With PBE+U, we obtain for K2 Mn5 Na6 O10 [No. 8] a unit-cell edge length a of 9.651 Å, a lattice parameter b of 14.05 Å, a cell length c of 5.871 Å and a β angle of the conventional unit cell of 114.3 °. With vdW-DF-cx, we obtain for a sheet of Tl4O3 (+2% biaxial strain in its plane) an EA of 3.47 eV. With LDA (VWN), we obtain for Co2 Hf1 Sc1 [No. 225] a calculated electronic band gap of 0.00 eV. With HSE06, we obtain for Cu1 O4 Zn3 [No. 12] (-1.5% biaxial strain in (001), no Poisson relaxation) a maximum local spin moment of 0.734 Bohr magnetons. With PBEsol, we obtain for Ag2 O2 Pb1 [No. 15] (uniaxial strain ∥ [100]: -3%) a calculated electronic band gap of 1.20 eV. With PET-MAD-S 1.6 (machine-learned potential), we obtain for Al4 Mo1 Ti1 [No. 38] a G_VRH of 72.69 GPa and a Hill Young's modulus E_H of 181.2 GPa. With PBE, we obtain for Co3 Fe3 S8 [No. 166] an electronic density of states near the Fermi level (within about 0.4 eV) of 0.824 states/eV per atom, a spin polarisation in the vicinity of the Fermi level of -22.43 % and a maximum local spin moment of 1.487 Bohr magnetons. With HSEsol+SOC, we obtain for rock-salt CsF [Fm-3m] a calculated electronic band gap of 7.17 eV. In experiments on CsF (Fm-3m), the band gap is 10.0 eV. Calculations on Ag1 Au2 Sn1 [No. 216] with WC yield an electronic density of states near the Fermi level (within about 0.2 eV) of 0.266 states/eV per atom and a mean Fermi speed of 9.259 10⁵ m/s. With mBJ, we obtain for Mg4ZnCdO6 [Pm] an electron effective mass of 0.39 mₑ. Calculations on Cs2Ge2Cl3Br3 [Cm] with LDA yield a heat of formation of -1.48 eV per atom. With optB88-vdW, we obtain for cubic BaZrO3 [No. 221] (under +1.5% shear between [001] and [110]) an electron effective mass of 0.51 mₑ. With GLLB-SC, we obtain for Ga3PAs2 [Cm] (+1.2% uniaxial strain along [001]) a harmonic mean of the directional hole effective masses of 0.153 mₑ. With PBE, we obtain for Hg1 S1 Te4 [No. 59] (under 6 GPa) (remark: doubtful) an electronic density of states near the Fermi level (within about 0.4 eV) of 0.442 states/eV per atom. Calculations on CaIrO3-type Ga2O3 with PBE+D3 (remark: doubtful: it includes the strain energy of another functional's geometry) yield a ΔE (vs. R-3c phase) of 232.1 meV per atom. Calculations on B2 MnZn [No. 221] (biaxially strained by -1.6% in the (001) plane) with RPBE yield an electronic density of states near the Fermi level (within about 0.4 eV) of 0.554 states/eV per atom, a maximum local spin moment of 3.740 Bohr magnetons, an E(ε) − E(0) of -0.259 meV per atom and an average in-plane stress (tensile positive) of 0.063 GPa. Measurements on unstrained Mn0.50Zn0.50 (alloy, β1, CsCl type, Pm-3m) find an ordered moment of 3.4 μB (for Mn, canted, total Mn moment, neutron diffraction). Calculations on S1 Se1 Zn2 [No. 156] (biaxially strained by -1.5% in the (0001) plane) with PBE+D3 yield a calculated electronic band gap of 1.38 eV. Calculations on AlB2-type TaB2 [No. 191] with PBEsol yield an electronic density of states near the Fermi level (within about 0.2 eV) of 0.325 states/eV per atom and a mean Fermi speed of 8.909 10⁵ m/s. With PET-OMAD-S+D3(BJ) (machine-learned potential), we obtain for Cd2 Mg1 S4 Zn1 [No. 82] a G_VRH of 19.21 GPa, a Hill Young's modulus E_H of 52.61 GPa, a C11 of 81.52 GPa, a C12 of 60.37 GPa, a C13 of 59.92 GPa and a C33 of 81.80 GPa. Calculations on Al1 Ga1 Ni6 [No. 123] with AM05 (remark: doubtful: the average over energy may be far from the value at the Fermi level itself, and can even change the other way) yield an electronic density of states near the Fermi level (within about 0.2 eV) of 1.021 states/eV per atom. Calculations on Ga5AlP6 [Pm] with PET-OMat-S (machine-learned potential) yield an average volume per atom of 20.9 Å^3/atom. Calculations on Mn1 Te1 [No. 194] with PW91 (remark: doubtful) yield an electronic density of states near the Fermi level (within about 0.2 eV) of 0.314 states/eV per atom. Calculations on Ge1 Ni2 Si1 [No. 26] with PBE yield an electronic density of states near the Fermi level (within about 0.2 eV) of 0.307 states/eV per atom. Calculations on Al1 In1 Se1 Te1 [No. 156] (biaxially strained by +0.8% in the (0001) plane) with rev-vdW-DF2 yield a harmonic mean of the directional hole effective masses of 0.727 mₑ, an E(ε) − E(0) of 0.875 meV per atom and an average in-plane stress (tensile positive) of 0.589 GPa. With PBE, we obtain for rock-salt AgCl [Fm-3m] an ε_s of 15.2. Measurements on it find a static permittivity of 11.2 (293 K, at 10 kHz). With PW91, we obtain for F6 K2 Ni1 [No. 225] an electron effective mass of 2.99 mₑ. With PBEsol, we obtain for Na6 O1 S5 [No. 157] (biaxially strained by -1% in the (0001) plane) (remark: doubtful) an average high-frequency dielectric constant of 3.744 and a polarization-averaged long-wavelength refractive index of 1.935. With LDA, we obtain for D022 TiAl3 [No. 139] (biaxially strained by -3% in the (001) plane) an electronic density of states near the Fermi level (within about 0.2 eV) of 0.370 states/eV per atom and a mean Fermi speed of 5.150 10⁵ m/s. Calculations on alpha-quartz SiO2 (uniaxial [1-100] strain of +3%, laterally clamped) with PBEsol yield an E(ε) − E(0) of 2.185 meV per atom and a longitudinal stress in uniaxial tension (+) or compression (−) of 2.316 GPa. Calculations on Al8 B1 C5 [No. 166] (uniaxial [0001] strain of +1.6%, laterally clamped) with PBEsol (remark: doubtful) yield an electronic density of states near the Fermi level (within about 0.4 eV) of 0.152 states/eV per atom. With MACE-MPA-0+D3(BJ) (machine-learned potential), we obtain for Cd1 Pb1 Se1 Te1 [No. 156] (remark: without LO-TO splitting) an ω_max(Γ) of 159 cm^-1. Calculations on Fe1 O1 [No. 131] with PBE (remark: not the ground state) yield an electronic density of states near the Fermi level (within about 0.2 eV) of 0.898 states/eV per atom, a spin polarisation in the vicinity of the Fermi level of -65.89 %, a maximum local spin moment of 2.086 Bohr magnetons and a ΔE relative to the B1 phase of -40.52 meV per atom. Experiment gives Fe1 O1 (Fm-3m) an ordered moment of 4.03 μB (for Fe, for the composition Fe₀.₉₉O, at 8 K, by neutron diffraction, on a powder).